Task: estimate the MACE-MPA-0 (machine-learned potential) result for Sr$_5$CaSnGeO$_2$ (space group Amm2, orthorhombic).
Answer: average volume per atom 26 Å3/atom

Q: What does PET-MAD-S 1.6 (machine-learned potential) give for InGa$_3$As$_2$Sb$_2$ (space group P3m1, trigonal) (+1.6% biaxial strain in the (0001) plane)?
A: The strain energy is 4.748 meV atom⁻¹ and the average in-plane stress (tensile positive) is 1.706 GPa.

Task: estimate the DFT (PBEsol) result for CuCdS$_2$ (space group C2/m, monoclinic).
Answer: average volume per atom 19 Å3/atom

Task: estimate the PBE+D3(BJ) result for MoSnS$_2$Se$_2$ (space group P$\bar{6}$m2, hexagonal) (at 6 GPa).
Answer: lattice constant a 3.367 Å, c-axis length 11.48 Å, theoretical density 6.434 g/cm³, mean NN distance 2.537 Å and average distance from the Mo site to its 6 nearest neighbors 2.533 Å

Task: estimate the rev-vdW-DF2 result for Sn$_3$GeO$_8$ (space group P2/m, monoclinic) (remark: doubtful: it includes the strain energy of another functional's geometry).
Answer: E$_f$ -1.8 eV atom⁻¹

Q: What does DFT (r2SCAN) give for Ta$_2$PdS$_6$ (space group C2/m, monoclinic) (+3% uniaxial strain along [010]) (remark: doubtful: the gap is so narrow that the bands may be crossed or inverted)?
A: The theoretical lowest direct band-gap energy E$_{dir}$ is 0.499 eV.

Q: What does SCC-DFTB (tight binding) give for silicon-XII (+1% uniaxial strain along [0001]) (remark: without LO-TO splitting)?
A: The top zone-centre optical mode is 484 1/cm.
In the lab, unstrained Si (Fd-3m) shows a highest zone-centre phonon of 520.9 cm⁻¹ (Raman).

Task: estimate the DFT (PBEsol) result for hafnium diboride (HfB$_2$) (space group P6/mmm, hexagonal) (on the lattice of AlB2) (remark: without LO-TO splitting).
Answer: top zone-centre optical mode 974 1/cm